Computed values

With r²SCAN, we obtain for CdZn4O5 in C2/m a theoretical energy gap of 1.1 eV.

Calculations on NaAlSe2 in C2/c (ε_biax = +1.6% in the (001) plane) with GGA-PBEsol yield a strain energy Es of 0.934 meV atom⁻¹ and a ⟨σ∥⟩ (tension positive) of 0.486 GPa.

With PET-OMAD-S (machine-learned potential), we obtain for YIn3GaN5 in R3m (at the lattice parameters of ScIn3GaN5) (remark: without LO-TO splitting) an ω_max(Γ) of 683 1/cm.

Calculations on PtLiZn in I4mm with GGA-PBEsol yield a formation energy of -0.5 eV per atom.

Calculations on Ti2S3Se in Pm with rev-vdW-DF2 yield a volume of 20 Å3/atom.

With HSE03+SOC, we obtain for ZrTiSi in Ima2 an electronic density of states near the Fermi level (within about 0.2 eV) of 0.400 states/eV per atom.

With GGA-PBEsol, we obtain for ScZn2 in P6/mmm (remark: without LO-TO splitting) an ω_max(Γ) of 227 1/cm.

With HSE, we obtain for zircon-type LuVO4 in I41/amd (+2.4% biaxial strain in the (001) plane) a theoretical energy gap of 4.6 eV. Experimentally, unstrained LuVO4 (I41/amd) has a band gap of 3.76 eV (optical absorption).

With PET-MAD-S 1.6 (machine-learned potential), we obtain for calcium dioxide (CaO2) in C2/c ([010] axis strained uniaxially by +2%) a volume of 12 Å3/atom.

Calculations on Ag2InGaTeSe3 in P1 with HISS yield a K0 of 52 GPa.

With r²SCAN, we obtain for B2PAs in P-4m2 a unit cell dimension a of 3.292 Å, a length of lattice vector c of 4.662 Å, a density of 4.191 g cm⁻³ and an average nearest-neighbor distance of 2.000 Å.

Calculations on WN in P63mc with BLYP yield an electronic density of states near the Fermi level (within about 0.4 eV) of 0.396 states/eV per atom.